DFT results

S4Te4V3W (P-6m2); LDA; density of states within about 0.4 eV of the Fermi level: 0.705 states/eV per atom; spin polarisation near the Fermi level: -5.04 %; largest spin moment on one atom: 0.295 μB
TiNb3S8 (P-3m1); rev-vdW-DF2; density of states within about 0.4 eV of the Fermi level: 0.505 states/eV per atom
CoMn3Ni7Pt (Pmm2); PBEsol; density of states within about 0.4 eV of the Fermi level: 1.198 states/eV per atom; spin polarisation near the Fermi level: 17.93 %; largest spin moment on one atom: 3.097 μB
pyrochlore Lu2O7V2, FM ordering; r2SCAN; density of states within about 0.4 eV of the Fermi level: 0.226 states/eV per atom; spin polarisation near the Fermi level: 99.98 %; largest spin moment on one atom: 1.012 μB [observed: Lu2O7V2 (Fd-3m): ordered moment 0.97 μB (powder, for V, 5 K, SQUID saturation moment per V)]